First-principles data

Q: What does PBE give for In2AlN3 in P-3m1 (-1.2% uniaxial strain along [11-20])?
A: The electron effective mass is 0.14 electron masses.

Q: What does LAK give for Ni4MgGe in P-6m2 (remark: doubtful: it includes the strain energy of another functional's geometry)?
A: The formation energy is -0.02 eV per atom.

Task: estimate the PBE result for MoZrN2 in P6_3/mmc (on the lattice of MoRuN2) (remark: doubtful).
Answer: density of states within about 0.2 eV of the Fermi level 0.319 states/eV per atom

Task: estimate the PBE+U result for PbZnSSe in P3m1.
Answer: static dielectric constant 10.8

Task: estimate the MACE-MPA-0 (machine-learned potential) result for VNbS4 in Cmmm (+2% biaxial strain in the (001) plane).
Answer: volume 19.4 Å³ per atom

Experiment gives In0.5Ga0.5N (alloy, wurtzite, P63mc) a band gap of 1.75 eV (film, 295 K, optical absorption).
Task: estimate the r²SCANh result for InGaN2 in P3m1.
Answer: calculated smallest direct gap 1.329 eV

Task: estimate the r²SCAN+D4 result for Zn2Cd2SeTe3 in R3m.
Answer: calculated band gap 1.03 eV

Task: estimate the r2SCAN result for a sheet of FeBr2 (+1% biaxial strain in its plane).
Answer: work function 5.33 eV

Task: estimate the PBE+D3(BJ) result for HfZrBr4Cl4 in P2 (+3% uniaxial strain along [100]).
Answer: volume 30.5 Å³ per atom

Q: What does PET-OMAD-S (machine-learned potential) give for Ge3Si7 in R3m?
A: The shear modulus (Hill average) is 46.57 GPa, the Young's modulus (Hill average) is 117.3 GPa, the Poisson's ratio (Hill average) is 0.259, the Vickers hardness (empirical estimate) is 7.032 GPa, the longitudinal speed of sound in a polycrystal is 6.569 km/s and the transverse speed of sound in a polycrystal is 3.746 km/s.

Q: What does r2SCAN give for CdNi2F8 in I422?
A: The largest spin moment on one atom is 1.000 μB.

Task: estimate the PBEsol result for MnFeNi2 in Pmmm.
Answer: formation energy -0.04 eV per atom

Task: estimate the PET-OMAD-S (machine-learned potential) result for In4GaAlP6 in Cm (remark: without LO-TO splitting).
Answer: highest zone-center phonon 400 cm⁻¹

Task: estimate the PW91 result for LiSb2 in Pa-3.
Answer: calculated band gap 0.00 eV

Task: estimate the rev-vdW-DF2 result for PbCaTi2O6 in P4/mmm (remark: doubtful: it includes the strain energy of another functional's geometry).
Answer: formation energy -2.93 eV per atom

When LaSi (Pnma) is measured, the volume is 25.16 Å³/atom (diffraction).
Q: What does PBEsol give for FeB-type LaSi in Pnma?
A: The volume is 24.8 Å³ per atom.